Computed values

crystal & space group & case & functional & remark & result & observed \\
\hline
K$_{2}$Cu$_{5}$Te$_{5}$(010) & Cmcm & slab: large & RPBE & relaxed again to a volume 9% larger than its try's & adsorption energy of O by RPBE 1.317 eV & - \\
Ca$_{2}$CuSi$_{3}$ & Fmmm & - & r2SCAN & - & mean energy of a set of vacancies 2.11 eV & - \\
HfAsTe & Immm & - & r2SCAN & - & calculated band gap 0.00 eV & - \\
lithium ditungstate (Li$_{2}$W$_{2}$O$_{7}$) & P-1 & - & r2SCAN & - & volume 12.4 Å³ per atom & volume 12.26 Å³/atom (diffraction) \\
HfNbC$_{2}$ & P4/mmm & - & r2SCAN & - & density 10.38 g/cm³; energy above competing phases 16 meV/atom; cohesive energy 7.87 eV/atom; states at Fermi level 0.29 per eV per atom & - \\
Ag2HgSnSe4 & I-42m & - & r²SCAN+rVV10 & - & volume 27.7 Å³ per atom & Ag2HgSnSe4 (Pmn21): volume 27.13 Å³/atom (diffraction) \\
Sc3Ru4Al & Pmmm & - & RPBE & - & adsorption energy of H by RPBE -0.87 eV; adsorption energy of CO by RPBE -2.35 eV; adsorption energy of H less that of CO by RPBE 1.48 eV & - \\
spinel mercury chromite & - & - & r²SCAN+rVV10 & - & formation energy -1.89 eV per atom & - \\